Simulation summary

Formula  Symmetry  Case  Theory  Remark  Result  measured
half-Heusler TiPtGe  F-43m  +1.5% uniaxial strain along [110]  HSE06  -  computed smallest direct gap 2.480 eV  -
zincblende ZnTe  -  +2.25% shear strain between [001] and [110]  HSEsol  -  computed smallest direct gap 2.020 eV  unstrained ZnTe (zincblende, F-43m): band gap = 2.28 eV (300 K)
SrHfF₆  Fm3̄m  -  B3LYP  -  computed smallest direct gap 9.468 eV  -
NaAl2S3I  Cm  -  r2SCAN  -  computed smallest direct gap 2.986 eV  -
ScAlN2  Pmmn  -  HSE06  -  computed smallest direct gap 2.022 eV  -
cubic double perovskite Ba₂ScTaO₆  -  -  HSE06  -  computed smallest direct gap 4.673 eV  band gap = 4.66 eV (powder, diffuse reflectance)
In3AlAs4  R3m  +0.8% uniaxial strain along [11-20]  HSE12s  -  computed smallest direct gap 0.853 eV; energy relative to the unstrained cell 0.481 meV/atom; uniaxial stress, positive in tension 0.714 GPa  -
K2Na2SiO4  C2/m  -  HSE06  -  computed smallest direct gap 1.951 eV  -
B2PAs  P-4m2  at 12 GPa  SOGGA11  -  computed smallest direct gap 1.007 eV  -
AlB2P2As  I-4m2  +1.5% biaxial strain in the (100) plane  r2SCAN  -  computed smallest direct gap 0.887 eV  -
In₄GaP₅  I4̄  -  HLE17  -  computed smallest direct gap 1.107 eV  Ga0.2In0.8P (alloy, F-43m): band gap = 1.54 eV (single crystal, 300 K, direct, absorption)
ScNbO₄  C2/m  -  HSE06  -  computed smallest direct gap 5.406 eV  ScNbO4 (monoclinic wolframite-type, P2/c): band gap = 4.8 eV (powder, UV-vis diffuse reflectance)
Y₃Sc₂InN₆  C2/m  -  TPSSh  -  computed smallest direct gap 1.365 eV  -
delafossite CuGaO₂  -  +1.6% uniaxial strain along [0001]  HSE06  -  computed smallest direct gap 3.682 eV  CuGaO2 (Pna21): optical gap = 1.47 eV (at an unstated temperature, by diffuse reflectance, on a powder)
Na₂AuAs  Cmcm  -  N12-SX  -  computed smallest direct gap 0.690 eV  -
MgCdZnTe3  Imm2  -  r²SCAN+D3(BJ)  -  computed smallest direct gap 1.780 eV  -
SnPb₃F₄Br₄  Cm  -0.8% uniaxial strain along [010]  MS0  -  computed smallest direct gap 2.703 eV  -
Mg₅S₄Se  C2/m  -  AM05  -  computed smallest direct gap 2.496 eV  -
K₂SnMg₂Te₄  C2/m  on the lattice of Tl2SnMg2Te4  PBEsol  -  computed smallest direct gap 1.141 eV  -
Sr3AlO4F  I4/mcm  -  DD-r²SCANH  -  computed smallest direct gap 8.066 eV  -
NaBr₃  P1̄  -  evGW0@r²SCAN  -  computed smallest direct gap 4.696 eV  -
Ga2AlAs3  I-4m2  -1% biaxial strain in the (001) plane  HSE06  doubtful: the k-mesh, or the interpolation on it, may be too coarse  computed smallest direct gap 1.891 eV  -
LiMgHgP  F4̄3m  -  LDA  doubtful: the gap is so narrow that the bands may be crossed or inverted  computed smallest direct gap 0.060 eV  -
zincblende InN  -  -1.6% biaxial strain in the (001) plane  HSE06  -  computed smallest direct gap 0.537 eV  unstrained InN (zincblende, F-43m): band gap = 0.61 eV (direct)
CsSrInI6  P312  -  LDA  -  computed smallest direct gap 1.749 eV  -
Mg₂PH  R3̄m  -  vdW-DF  -  computed smallest direct gap 2.702 eV  -
PbCd₄Se₅  Imm2  +5.4% shear strain between [100] and [010]  HSE06  -  computed smallest direct gap 2.156 eV; energy relative to the unstrained cell 2.041 meV/atom; shear stress 0.393 GPa  -
HfZrPtS₆  Cm  on the lattice of HfZrPtSe6  evGW0@r²SCAN  -  computed smallest direct gap 2.491 eV  -
SrZrF₆  Cmme  on the lattice of BaZrF6  DD-RSH-CAM  -  computed smallest direct gap 12.55 eV  -
InAlO₃  Pmn2₁  -  HSE06  -  computed smallest direct gap 3.175 eV  -
GaBr₂I  P6₃/mmc  -1% biaxial strain in the (11-20) plane  mTASK  -  computed smallest direct gap 2.038 eV  -
Al4BAs5  R3m  -  HSE06  -  computed smallest direct gap 1.039 eV; hole mass (harmonic mean over directions) 0.232 m_e  -